Calculated properties

hexagonal GaSc5N6 (P-6m2)
functional: PBE
remark: doubtful: it includes the strain energy of another functional's geometry
formation energy: -1.5 eV/atom

monoclinic Ag2Al2Se3Te (C2)
functional: PBE
hole mass (harmonic mean over directions): 0.312 m_e

orthorhombic Al3P2As (Pmm2), strained +3.6% in shear between [001] and [100]
functional: GFN1-xTB (tight binding)
energy relative to the unstrained cell: 3.957 meV/atom
shear stress: 1.641 GPa

cubic Co (Fm-3m)
functional: CHGNet 0.3.0 (machine-learned potential)
longitudinal speed of sound in a polycrystal: 4.474 km/s
transverse speed of sound in a polycrystal: 2.244 km/s
elastic Debye temperature: 339.4 K
measured: Debye temperature = 410 K (cubic); Co (P63/mmc): longitudinal speed of sound = 5.73 km/s (298 K), transverse speed of sound = 3.1 km/s (293 K)

orthorhombic Cu2OBr2 (Pmmm)
functional: r2SCAN+D4
calculated band gap: 0.0 eV

B2 MnPt (Pm-3m)
functional: PBEsol
remark: not the ground state
volume: 15 Å³/atom
measured: MnPt (P4/mmm): volume = 14.66 Å³/atom (diffraction)

InGaSe2 (I222)
functional: PBE
lattice constant a: 6.607 Å
lattice constant b: 7.977 Å
lattice constant c: 8.063 Å
density: 5.353 g/cm³
mean distance to the nearest neighbour: 2.701 Å

Pd2SeTe (P-6m2), +2% biaxial strain in the (0001) plane, other dimensions held
functional: r2SCAN
density of states within about 0.2 eV of the Fermi level: 0.558 states/eV per atom

zinc-blende SiGe (F-43m)
functional: PBEsol
formation energy: 0.0 eV/atom

monoclinic LiBO2 (P2_1/c), uniaxial strain ∥ [001]: -2.25%
functional: PBEsol
remark: without LO-TO splitting
highest zone-center phonon: 1462 cm-1

monoclinic PtNi3GeSi3 (Pm), strained +4.5% in shear between [010] and [100]
functional: PBE
density of states within about 0.2 eV of the Fermi level: 0.296 states/eV per atom
energy relative to the unstrained cell: 8.826 meV/atom
shear stress: 4.562 GPa

orthorhombic HfZrSi2O8 (Amm2), at 3 GPa
functional: HSE06@PBE
calculated band gap: 4.4 eV